- stannite-type Cu2ZnSiTe4: SOGGA formation enthalpy -0.11 eV atom⁻¹
- HfTa3Rh4 (Cm), biaxial ε∥ = -0.8%, (001) plane: DFT-PBEsol maximum first-shell Rh–neighbour separation r_max 3.247 Å, perpendicular strain ε⊥ along the (001) normal 0.665 %
- V2HfWS8 (Pmm2): r2SCAN+D3(BJ) N(E) within ~0.4 eV of EF 0.343 states/eV per atom, spin polarisation near the Fermi level 25.79 %, largest atomic spin magnetic moment 0.975 μB
- K2PdF6 (P-3m1): DFT-r2SCAN lattice parameter a 5.709 Å, c-axis lattice parameter 4.616 Å, density ρ 3.805 g/cm^3, mean distance to the closest neighbouring atom 2.119 Å; vs lab value: a = 5.717, c = 4.667 Å (trigonal)
- Cs2Mg2PAs (P4mm): DFT-PBEsol lowest Γ-point phonon frequency excluding acoustic modes (imaginary reported as negative) 58.32 cm⁻¹
- NbW3Ti2C3 (P3m1): DFT-r2SCAN mean atomic volume 12.8 Å³/atom
- Rb2LaBiSe4 (P2/m): DFT (LDA) (remark: doubtful: it includes the strain energy of another functional's geometry) formation enthalpy -1.27 eV atom⁻¹
- Ga3SbN3As (P3m1): DFT-PBEsol N(E) within ~0.2 eV of EF 0.233 states/eV per atom, C11 129.1 GPa, C12 80.50 GPa, C13 7.40 GPa, C33 78.81 GPa, C44 -6.47 GPa
- Y4GePTe2 (P2/m): DFT-r2SCAN computed E_gap 0.00 eV
- Mg2Zn3STe4 (R3m), (11-20)-plane biaxial strain: +1.5%, cell clamped out of plane: DFT-HSE06 computed E_gap 1.97 eV
- SrAl2S4 (I422), at the lattice parameters of BaAl2S4: DFT-HSE06 computed minimum direct band gap 4.854 eV
- Mg3BeN2O (P4/mmm): LDA (VWN) computed minimum direct band gap 1.519 eV
- Mg2LaYNi4Ga4 (C2/m): DFT-PBEsol N(E) within ~0.4 eV of EF 0.634 states/eV per atom, Voigt–Reuss–Hill shear modulus 34.61 GPa, isotropic Young's modulus in the Voigt–Reuss–Hill (VRH) scheme 92.51 GPa, highest Γ-point phonon frequency of the simulation cell 311.2 cm⁻¹, MgLaNi2Ga2–MgYNi2Ga2 mixing energy (P-3m1 endmembers as reference) 6.400 meV/atom, Hill-averaged Poisson ratio 0.336
- SiO2 (Cc), biaxial ε∥ = +1.6%, (010) plane: HISS computed minimum direct band gap 8.403 eV; vs lab value: unstrained SiO2 (P42/mnm): optical gap 8.75 eV (single crystal, 290 K, optical absorption threshold)
- La3CoSn (Pm-3m): DFT-r2SCAN N(E) within ~0.2 eV of EF 0.670 states/eV per atom
- RbInO2 (R3m): mTASK (remark: doubtful) hole eff. mass (directional harmonic avg.) 1.966 m_e